crystal  space group  system  lab value  functional  remark  result
ordered Mg0.75Zn0.25O  C2/m  biaxially strained by -2.4% in the (001) plane  -  PBEsol  -  distance from zinc to the furthest atom in its first coordination sphere 2.169 Å; lattice strain Δd/d0 of the (001) planes 1.674 %
Cd3In2SnO8  Cm  -  -  MACE-MPA-0 (machine-learned potential)  -  compression modulus 117 GPa
HfZrGe2Se8  C222  under an applied pressure of 1 GPa  -  PBEsol  -  volume 27 Å³ per atom
ordered Ga0.5Al0.5As  P3m1  -  -  PBEsol  without LO-TO splitting  ω_max(Γ) 354 cm⁻¹
NbMo2N3  P-6m2  biaxially strained by -0.5% in the (10-10) plane  -  PBEsol  -  D(E) averaged from about 0.4 eV below to about 0.4 eV above EF 0.421 states/eV per atom; strain energy Es 1.162 meV per atom; average in-plane stress (σxx + σyy)/2 (tensile > 0) -3.543 GPa
Zn5S2Se2Te  I-4m2  +1% [001] uniaxial strain  -  PBEsol0  -  theoretical min. direct gap 2.705 eV
thortveitite-type In2Si2O7  -  biaxially strained by +0.75% in the (100) plane  unstrained In2Si2O7 (C2/m): volume = 11.89 Å³/atom (300 K, diffraction)  PBE+D3(BJ)  -  volume 12 Å³ per atom
ordered Sn0.5Si0.5O2  P2_1  biaxially strained by +2% in the (001) plane  -  PBE  doubtful  hole effective mass (harmonic mean over directions) 4.124 m0
SiO2  Ima2  -  SiO2 (P3221): volume = 13.03 Å³/atom (diffraction)  rigid-ion Morse (force field)  doubtful  volume 19 Å³ per atom
rutile GeO2  P4_2/mnm  biaxially strained by -2% in the (001) plane  unstrained GeO2 (rutile, P42/mnm): band gap = 4.68 eV  revPBE+D3  -  theoretical min. direct gap 0.979 eV
SnPtS4  P2/m  biaxially strained by -0.5% in the (100) plane  -  mBJ  -  theoretical min. direct gap 1.658 eV
Hg4Zn2Se3Te3  Pm  biaxially strained by +2% in the (100) plane  -  PBEsol  -  a-axis length 7.394 Å; unit-cell parameter b 4.444 Å; unit cell dimension c 10.93 Å; ρ 7.178 g/cm^3; nearest-neighbor distance averaged over all atoms 2.622 Å; distance from zinc to the closest atom in its first coordination shell 2.477 Å
fcc Au  -  -  -  PW91  -  D(E) averaged from about 0.2 eV below to about 0.2 eV above EF 0.281 states/eV per atom; average electron speed at the Fermi level 13.48 10⁵ m/s
VMnAl2B2  Amm2  biaxially strained by +2% in the (001) plane  -  PBEsol  -  total magnetic moment per atom 0.2 μ_B/atom
Cu6SnGe  Pmm2  +3% uniaxial strain along [001], other dimensions held  -  LDA  -  theoretical energy band gap 0.0 eV
scheelite-type YCrO4  -  biaxially strained by +1% in the (001) plane  -  PBE  -  D(E) averaged from about 0.4 eV below to about 0.4 eV above EF 0.340 states/eV per atom; spin polarization near the Fermi level 96.98 %; maximum local spin moment 0.765 μ_B; strain energy Es 1.804 meV per atom; average in-plane stress (σxx + σyy)/2 (tensile > 0) 2.556 GPa